Computed values

Crystal; Space group; Functional; Result; experiment
orthorhombic CsHgAs; Cmcm; r²SCAN; V/N 39.8 Å³/atom; -
monoclinic lithium metaborate; -; HSE06; theoretical E_g (direct) 7.46 eV; optical gap 7.56 eV (vacuum-UV transmission cutoff)